First-principles data

A free-standing 2D crystal of GeBi$_2$Te$_4$ was studied in rev-vdW-DF2, where its lattice constant a equals 4.307 Å, its mean distance to the nearest neighbour equals 3.029 Å and its height between the outermost atoms equals 11.33 Å.

tetragonal ordered Na$_{0.5}$Li$_{0.5}$BiTe$_2$ (space group I$\bar{4}$m2) ((1+1) SL) was studied in r2SCAN meta-GGA, where its energy of formation equals -0.6 eV per atom.

hexagonal Ti$_2$TaCrC$_2$ (space group P6$_3$/mmc) was studied in DFT (PBEsol), where its volume equals 12 Å³ per atom.

Within HSE06@PBE, a free-standing 2D crystal of ordered InSe$_{0.5}$S$_{0.5}$ (bilayer, one layer rotated by 180°, Se at the hollow site) is found to have a theoretical band gap of 1.7 eV.

Within MS2, a free-standing 2D crystal of InS is found to have an electron affinity of 4.4 eV.

Within DFT (PBEsol), M'-YTaO$_4$ is found to have a mean distance from Ta to its 6 nearest neighbours of 2.018 Å.

monoclinic Ag$_4$CoCuSn$_2$ (space group Pm) ((1+1) SL) was studied in DFT (PBEsol), where its energy of formation equals 0.1 eV per atom.

rock salt ZnS (space group Fm$\bar{3}$m) was studied in PET-MAD-S 1.6 (machine-learned potential), where its volume equals 16 Å³ per atom. As measured, ZnS (10-layer polytype, P63mc) has a volume of 19.76 Å³/atom (diffraction).